First-principles data

At the r2SCAN+U level, triclinic V2SiO5 (P-1) shows a shear modulus of 85 GPa and a modulus of elasticity of 217 GPa.
At the the Boltzmann equation for a metal (r2SCAN, scaled by Ziman's formula, with PBEsol's spin-orbit correction) level, TaMoN (P4/nmm) (spin-orbit: if heavy) shows a ρph(77 K) from Ziman's formula (r2SCAN, with any SOC correction) of 1.77 μΩ·cm.
At the HSE06, with r2SCAN's spin-orbit correction and a shift set by hand level, CdGaAsS (Pmn21) (wavelength: 530, thickness: 600, diameter: 10, bias: 0.5, gap: HSE06, bands: semilocal, shift: -0.17) (remark: with an input set by hand) shows a computed band gap energy Eg of the photodiode material of 1.36 eV.
According to r²SCAN, 2H-carborundum (P63mc) has a largest eigenvalue of κ_lat (r2SCAN, phonon BTE, T = 300 K) of 501.83 W/mK.
At the r²SCAN level, tetragonal Tl5Fe8S10 (I4/m) shows a ΔHf of -0.54 eV per atom.
According to Boltzmann equation in PET-MAD, on a structure that the potential relaxed and DFT didn't, monoclinic KTl2Pt2Ir3Te10 (C2/m) (temperature: 300) has a fractional contribution of the wave-like channel to κph at room temperature from the BTE using a machine-learning potential (MLP) of 20.53 %, a 4ph share of the total scattering rate of heat-carrying phonons at room temperature (phonon BTE with an ML potential) of 15.6 %, a phonon mean-free-path at a normalised accumulated thermal conductivity of 0.5 at room temperature (Peierls–Boltzmann equation, ML interatomic potential) of 6.5 nm, an aa component of the lattice thermal conductivity tensor at room temperature (phonon Boltzmann equation, ML interatomic potential) of 1.43 W/mK, a κ_lat along the b axis at room temperature from the phonon Boltzmann equation with a machine-learned potential of 1.16 W/mK and a κph ∥ c (300 K, BTE, ML potential) of 0.52 W/mK.
According to r2SCAN, Reuss's bound at 300 K, delafossite AuAlO2 (R-3m) has a bulk modulus in the Reuss approximation at room temperature from the r2SCAN meta-GGA of 183.1 GPa.
At the r²SCAN level, tetragonal SrFe2Al4Si2 (P4/mmm) shows a highest magnetic moment on any atom of 1.53 μ_B, a saturation magnetic polarisation Js of 0.00 T, a Fermi-level spin polarization magnitude of 0.00 % and an energy advantage of parallel spin alignment over the best alternative arrangement of -73 meV per magnetic atom.
According to r2SCAN+D4, trigonal MgZrTe2I2 (P-3m1) has a magnetic moment of 0.00 Bohr magnetons per atom.
At the GGA-PBEsol level, monoclinic Ta6Nb2O13F11 (C2/m) shows a density of 5.69 g cm⁻³, an E_hull (compound itself excluded from the hull) of 20 meV per atom and a DOS at the Fermi level of 0.27 per eV per atom.
Measurements on YBiO3 (defective fluorite-type cubic, Fm-3m) find a smallest direct gap of 3.6 eV (film, spectroscopic ellipsometry and optical transmission). At the HSE level, rhombohedral YBiO3 (R3c) shows a computed VBM–CBM gap of 4.30 eV.
At the r²SCAN level, the (101) surface of Ta3B2 (P4/mbm) shows a surface energy of 3.70 J/m2.
According to Boltzmann equation in r2SCAN, with O's mass set to 32, CoRh3O6 (R3) (temperature: 300, mass of: O, mass: 32.0) has a r2SCAN Boltzmann-transport lattice thermal conductivity κ_lat at room temperature, averaged over x, y and z, with the mass of one element artificially changed of 37.85 W/mK, a phonon thermal conductivity κph in the highest-κ direction at room temperature, from the Boltzmann equation with r2SCAN and a modified mass for one element of 39.65 W/mK, a r2SCAN BTE phonon thermal conductivity κph in the direction of poorest heat conduction at room temperature, with one element assigned a different mass of 36.95 W/mK, a ratio of maximum to minimum directional lattice thermal conductivity at room temperature from the Boltzmann transport equation with r2SCAN and an altered atomic mass for one element of 1.07, a direction-averaged κL at room temperature without isotope scattering (r2SCAN phonon BTE, modified atomic mass for one element) of 37.92 W/mK and a mean phonon Γ/ω at room temperature (r2SCAN BTE, atomic mass of one species altered) of 0.30 %.
According to r²SCAN, the (331) surface of LiSr6Mg23 (Fm-3m) has a surface energy of 0.66 J/m2.
In experiments on TiO2 (P42/mnm), the Young's modulus is 285.1 GPa (Hill average of measured elastic constants). In experiments on TiO2 (phase not stated), the shear modulus is 115 GPa. According to r²SCAN, monoclinic titanium(IV) oxide (C2/m) has a shear modulus of 54 GPa and a modulus of elasticity of 142 GPa.
At the r2SCAN+rVV10 level, monoclinic KNaAl2Sb8 (P21/m) shows a largest eigenvalue of κ_lat (r2SCAN, phonon BTE, T = 300 K) of 1.95 W/mK.
At the r2SCAN with the coupling to phonons level, hexagonal ScZr2 (P63/mmc) (spin-orbit: if heavy) shows a Sommerfeld constant from r2SCAN with any spin-orbit coupling correction included of 19.16 mJ/(mol K²).
At the r2SCAN+rVV10 level, a (100) slab of tetragonal SnGeSbP (P4mm) shows a work function φ of 4.25 eV.
According to HSE, monoclinic ZnIn4SnN6 (P21) has a computed Eg (direct) of 0.91 eV.
At the Boltzmann equation in PET-MAD, on a structure that the potential relaxed and DFT didn't level, PtGe3O8 (Cmmm) (temperature: 300) shows a MLIP-BTE ⟨κ_lat⟩ at room temperature of 32.96 W/mK, a lattice thermal conductivity along the most conductive direction at room temperature from the Boltzmann transport equation with a machine-learned potential of 44.67 W/mK, a κL along the lowest-κ direction at room temperature (MLIP, BTE) of 26.22 W/mK, an anisotropy factor κ_lat(max)/κ_lat(min) at room temperature from the BTE with MLIP force constants of 1.70, a direction-averaged LTC in the isotopically pure limit at room temperature (MLP-based phonon BTE) of 34.01 W/mK and a phonon ⟨Γ/ω⟩ at room temperature (MLIP, BTE) of 0.83 %.
At the r2SCAN's bands fitted to HSE06's (with spin-orbit coupling) level, tetragonal CsCdBr2Cl (P4/mmm) (temperature: 600, bands: hse06, doping: 21) shows a band gap Eg used in the calculation (HSE06 including spin–orbit interaction, overlap counted as negative) of 2.10 eV.
According to Meep, on r2SCAN with the gap of HSE06, triclinic NaPb2LaSnSe5 (P1) has a wire grid polarizer contrast ratio at 365 nm of 48.8 dB and a wire-grid polarizer transmittance at 365 nm of 59 %.
At the r²SCAN level, Ba6PtGeBi (P-6) shows a density of 6.07 g cm⁻³, an E_coh per atom of 3.34 eV per atom and a DOS at the Fermi level of 0.752 per eV per atom.
At the HSE level, tetragonal LiSrYH4F2 (I4mm) shows a computed Eg (direct) of 2.95 eV.
At the r²SCAN level, a (10-13) slab of hexagonal SrNiH3 (P63/mmc) (spin-unpolarized) shows a surface energy of 0.80 J/m2.
Measurements on NbC (Fm-3m) find a density of 7.8 g/cm³ (fcc, pyrolytic deposit) and a cohesive energy of 8.145 eV per atom (NaCl-type). According to r²SCAN, rock-salt columbium carbide (Fm-3m) has a density of 7.74 g cm⁻³, an E_hull (compound itself excluded from the hull) of 7 meV per atom, an E_coh per atom of 7.66 eV per atom and a DOS at the Fermi level of 0.35 per eV per atom.
At the r2SCAN, harmonic level, cubic Sc3AlB (Pm-3m) shows a frequency of the lowest-lying optic mode at the Brillouin-zone centre (r²SCAN, imaginary taken as negative) of 143 cm^-1, an ω_max(Γ) (r2SCAN, no LO-TO splitting) of 463 cm^-1, a minimum r2SCAN phonon frequency at cell-doubling zone-boundary points (negative if imaginary) of 63 cm^-1, a largest imaginary phonon frequency (r2SCAN, given as negative, 0 if none) of 0 cm^-1, a maximum phonon energy ħω_max (r²SCAN) of 528 cm^-1 and a mean phonon wavenumber at the r²SCAN level of 235 cm^-1.
According to r²SCAN, the (10-12) surface of Y3InCN (P63mc) has a surface energy of 1.18 J/m2.
At the HSE level, tetragonal CuGa4As3Se2 (I-4m2) shows a magnetic moment of 0.00 Bohr magnetons per atom.
At the r2SCAN+U level, monoclinic Ag2Zn2Fe(PO4)3 (P21) shows a shear modulus of 15 GPa and a modulus of elasticity of 41 GPa.
According to r²SCAN, orthorhombic barium nickel trioxide (Pnma) (temperature: 300) has a largest eigenvalue of κ_lat (r2SCAN, phonon BTE, T = 300 K) of 40.72 W/mK, a r2SCAN-BTE orientationally averaged lattice thermal conductivity at room temperature in the isotopically pure limit of 17.20 W/mK, a r2SCAN BTE 4ph share of heat-carrying phonon scattering at room temperature of 10.3 %, a mean free path above which phonons carry half of the heat at room temperature (Boltzmann transport, r²SCAN) of 22.9 nm, a lattice contribution to the thermal conductivity along a at room temperature (Boltzmann transport, r2SCAN functional) of 40.72 W/mK and a r2SCAN lattice thermal conductivity κL in the b direction at room temperature from the phonon Boltzmann equation of 3.23 W/mK.
At the r²SCAN level, hexagonal InTaSe2 (P-6m2) shows a shear modulus of 24 GPa and a modulus of elasticity of 61 GPa.